Simulation summary

compound; symmetry; system; theory; remark; theoretical band gap [eV]; experiment
IrCo3GeSi3; R3; -; r2SCAN+rVV10; -; 0.0; -
AlIn3O6; Cm; on the lattice of AlGa3O6; DFT-PBE; -; 1.0; -
SnSi3C2Ge2; Amm2; P = 6 GPa; DFT (LDA); -; 0.0; -
Ga3Al2B3N8; Pmm2; -; PBE+D3(BJ); -; 1.9; -
TiSi3O8; P2/m; -; DFT-PBE; -; 1.1; -
B6P; R-3m; +2% biaxial strain in the (10-10) plane; DFT-PBE; -; 2.5; unstrained B6P (R-3m): band gap 3.3 eV (300 K, indirect)
TaWN2; Pmm2; ordered, space group Pmm2, 50% unlike pairs; DFT (r2SCAN); -; 0.0; -
Pt2Ge3; P-3m1; -; DFT-PBE; -; 0.0; -
Co; I4/mmm; -; r2SCAN+rVV10; doubtful: it relaxed to a cell whose proportions differ from the given one's by over 8%; 0.0; Co (phase not stated): band gap 0 eV (a metal, no gap)
NaCl; -; -; DFT (LDA); -; 5.2; band gap 8.7 eV (single crystal, direct)
BaSrHf2O6; P4/mmm; biaxial ε∥ = +2%, (100) plane; DFT-PBE; -; 3.5; -
NaFeO2; C2/m; -; hybrid DFT (HSE06); -; 2.9; -
Co2Ir; I4/mmm; at 5 GPa; DFT-PBEsol; -; 0.0; -
rock-salt AgBr; Fm-3m; -; PBE+D3; -; 0.6; band gap 2.8 eV
MgCdSnGeO6; R3; biaxial ε∥ = -1.5%, (0001) plane; optB88-vdW; -; 1.8; -
ordered GaP0.4As0.6; R3m; -; HSEsol; -; 1.7; GaP0.4As0.6 (alloy, F-43m): band gap 1.91 eV (300 K)
MgCdCl4; -; sheet, -1% uniaxial strain in its plane, at right angles to a shortest lattice vector; HSE06@PBE; -; 5.8; -
willemite-II Si3N4; -; biaxial ε∥ = +2%, (001) plane; vdW-DF-C09; -; 3.7; unstrained Si3N4 (amorphous): band gap 5.0 eV (approximate value)
orthorhombic Ca3NAs; -; biaxial ε∥ = +0.5%, (010) plane; PBE0@PBE; -; 2.6; -
Ba3ZrTi2O9; P4mm; -3.6% biaxial strain in the (001) plane; DFT-PBE; -; 1.8; -
GaAl2P2As; P3m1; -; DFT-PBE; -; 1.5; -
ZnGeO2; C2/m; P = 3 GPa; GLLB-SC; -; 2.3; -
InBSeF4; F-43m; -; LAK; -; 0.0; -
ZrTi3S8; P-4m2; -; DFT (LDA); -; 0.0; -
LuScTa2O8; C2; -; DFT-PBE; -; 3.9; -
FeCoB; Ima2; -; DFT-PBE; -; 0.0; -
SnPtS4; P-3m1; -; DFT-PBEsol; -; 0.5; -
Pb2Se2VO8Cl; P21; P = 4 GPa; DFT-PBE; -; 1.2; Pb2Se2VO8Cl (monoclinic) at ambient pressure: band gap 2.41 eV
Lu2YSc3O9; P3m1; biaxial ε∥ = +1.5%, (0001) plane; DFT-PBEsol; -; 3.3; -
GaAl2As3; I-4m2; -; HSE06@PBE; -; 1.8; -
In2AsSb; P3m1; on the lattice of Ga2AsSb; PBEsol+D3; -; 0.0; InAs0.50Sb0.50 (alloy, zinc blende, F-43m): band gap 0.11 eV (film, 5 K, magneto-infrared transmission)
MoSeTe; P-6m2; -; HSE03; -; 0.8; -